Simulation summary

formula & symmetry & case & method & mean atomic volume [Å^3/atom] & lab value \\
\hline
Ta$_2$VN$_3$ & P$\bar{6}$ & - & SevenNet-0 (machine-learned potential) & 11.0 & - \\
Zr$_4$CN$_3$ & C2/m & - & optB86b-vdW & 12.2 & - \\
CsRbO2 & Pmmm & 2 + 2 superlattice & DFT (PBEsol) & 23.5 & - \\
TaNbCN & Pmm2 & superlattice with a 2 + 2 repeat & DFT (PBE) & 11.2 & - \\
Cd$_2$Zn$_2$TeSe$_2$S & R3m & superlattice with a 1 + 1 repeat & DFT-LDA & 25.2 & - \\
SrCaFe$_2$O$_4$ & P4/mmm & superlattice with a 2 + 2 repeat & PET-OMat-S (machine-learned potential) & 13.6 & - \\
RuPtNi$_2$Si$_2$Ge$_2$ & P1 & superlattice with a 2 + 2 repeat & DFT (PBEsol) & 13.8 & - \\
In$_2$IBr & C2/m & superlattice with a 2 + 2 repeat & PET-OMat-S+D3(BJ) (machine-learned potential) & 33.7 & - \\
monoclinic ordered In$_{0.25}$Ga$_{0.25}$Al$_{0.5}$P & Pm, No. 6 & 1 + 1 superlattice & DFT-LDA & 21.1 & - \\
Pd2PbGe & Pmn21 & - & r2SCAN meta-GGA & 18.7 & - \\
CsSnIClBr & Pmm2 & superlattice with a 2 + 2 repeat & PET-OMat-S (machine-learned potential) & 43.1 & - \\
Mn2NiCuBiSb & P-4m2 & 2 + 2 superlattice & SevenNet-0 (machine-learned potential) & 19.0 & - \\
BAlSb$_2$ & P3m1 & - & DFT (PBEsol) & 23.2 & - \\
HgZnSeS & R3m & 1 + 1 superlattice & MACE-MPA-0 (machine-learned potential) & 25.2 & - \\
CsCl-type MgLi & - & - & SevenNet-l3i5 (machine-learned potential) & 20.2 & - \\
Nb2CN & P-6m2 & 3 + 3 superlattice & DFT (PBE) & 11.3 & - \\
ZrNbCN & Pmm2 & superlattice with a 2 + 2 repeat & PET-OMat-S (machine-learned potential) & 11.9 & - \\
NaLaSn$_2$O$_6$ & P4/mmm & - & SevenNet-l3i5 (machine-learned potential) & 13.6 & - \\
ErThAu$_2$ & Pmma & superlattice with a 1 + 1 repeat & DFT (PBEsol) & 24.4 & - \\
ZrSnS$_3$Te & P1 & superlattice with a 3 + 3 repeat & DFT (PBEsol) & 30.7 & - \\
HfTiN$_2$ & P$\bar{6}$m2 & - & MACE-MPA-0 (machine-learned potential) & 10.6 & - \\
Ta$_2$W$_2$Se$_7$S & Pm & superlattice with a 2 + 2 repeat & PBE+D3(BJ) & 20.3 & - \\
Pt$_3$Pb$_2$TeS & R3m & - & DFT (PBEsol) & 21.9 & - \\
CaF2-type NiSi$_2$ & - & - & PET-OMat-S (machine-learned potential) & 13.3 & volume = 13.17 Å³/atom (diffraction) \\
Ba$_2$ZrSnO$_6$ & P4/mmm & - & MACE-MPA-0 (machine-learned potential) & 15.0 & - \\
ThGeTe & I4/mmm & - & SevenNet-0 (machine-learned potential) & 27.5 & - \\
Al$_3$PAsSb & Cm & - & DFT (PBEsol) & 24.0 & - \\
Co$_2$Ni$_2$GeSi$_3$ & Pm & - & DFT-LDA & 11.6 & - \\
hcp Al & - & - & EAM (force field) & 17.1 & Al (Fm-3m): volume = 16.41 Å³/atom (diffraction) \\
TaVNb$_2$N$_4$ & Pmm2 & superlattice with a 2 + 2 repeat & DFT-LDA & 9.9 & - \\
In$_2$PSb & P$\bar{4}$m2 & - & r2SCAN meta-GGA & 30.2 & - \\
NiAs-type MoN & - & - & PET-OMat-S (machine-learned potential) & 10.0 & MoN (P63mc): volume = 10.01 Å³/atom (diffraction) \\